Calculated properties

| compound | space group | case | expt. | method | remark | theoretical E_gap [eV] |
|---|---|---|---|---|---|---|
| LiAsBr4 | C2/m | - | - | GW (G0W0@LDA) | - | 3.22 |
| SrPb3 intermetallic | Pm-3m | - | band gap = 0 eV (a metal, no gap) | GGA-PBE | - | 0.00 |
| CuAgAl intermetallic | Pmmm | - | - | GGA-PBE | - | 0.00 |
| w-BN | P63mc | -2.4% uniaxial strain along [11-20], other dimensions held | unstrained BN (phase not stated): band gap = 6.4 eV (300 K, indirect) | GW (G0W0@PBE) | - | 6.54 |
| Ge5Si3 | P3m1 | -1.6% uniaxial strain along [11-20] | - | GFN1-xTB (tight binding) | - | 0.00 |
| cadmium manganese telluride CdMnTe2 | Cm | ε_biax = -1.5% in the (001) plane | unstrained CdMnTe2 (alloy, F-43m): band gap = 2.1 eV (293 K, optical absorption edge) | mBJ | doubtful: the run may have ended in a false, metastable or unconverged electronic or spin state | 1.56 |
| MgHf2O5 | Cmcm | -2.4% uniaxial strain along [010], other dimensions held | - | GGA-PBEsol | - | 4.91 |
| strontium zirconium indium nitride Sr3Zr3In2N2 | P-4m2 | ε_biax = +2.4% in the (001) plane | - | GGA-PBEsol | - | 0.00 |
| tin cadmium oxide Sn3CdO4 | P4mm | in the unit cell of Sn3ZnO4 | - | PBE+D3(BJ) | - | 0.00 |
| RbPb2PBr2 | P-6m2 | ε_biax = -2% in the (0001) plane | - | GGA-PBEsol | doubtful: the gap is so narrow that the bands may be crossed or inverted | 0.12 |
| ordered Mg0.5Zn0.5Se0.5Te0.5 | Pmm2 | ε_biax = +0.5% in the (001) plane | - | HSE | - | 2.23 |
| rhombohedral AlBiO3 | R3c | - | - | GGA-PBE | - | 2.57 |
| BSb | - | nanosheet | - | HSE06@PBE | - | 0.58 |
| Pb2HfTiO6 | Fm-3m | +2.4% uniaxial strain along [110] | - | HSE03 | - | 3.23 |
| Sn2GeSi | Pmm2 | +1% uniaxial strain along [001], other dimensions held | - | GGA-PBE | - | 0.00 |
| GaAlAs2 | P3m1 | - | - | r²SCAN | - | 1.19 |
| SnPbSi14 | P-42m | - | - | DFT-LDA | - | 0.00 |
| ordered Hf0.5Zr0.5TeSe | - | nanosheet, -0.8% in-plane biaxial strain | - | HSE | doubtful: the step to a band edge, which was taken from another method's bands, may not hold here | 0.00 |
| MnVAs2Br2 | Pm | strained +4.5% in shear between [010] and [001] | - | GGA-PBEsol | - | 0.00 |
| chromium tungsten nitride CrWN2 | P-62m | - | - | revPBE | - | 0.00 |
| Nb6SiC2N3 | Amm2 | under uniaxial strain of +1.6% in the [001] direction | - | GGA-PBE | - | 0.00 |
| low kalsilite (KAlSiO4) | - | ε_biax = -1% in the (11-20) plane | - | HSE06@PBE | - | 6.34 |
| ordered FeS0.25Te0.75 | Pmm2 | ε_biax = +1% in the (100) plane | - | BLYP | doubtful: it relaxed to a cell whose proportions differ from the given one's by over 8% | 0.00 |
| BiGe2SbS5 | - | nanosheet, +1.5% in-plane biaxial strain | - | HSEsol | - | 0.88 |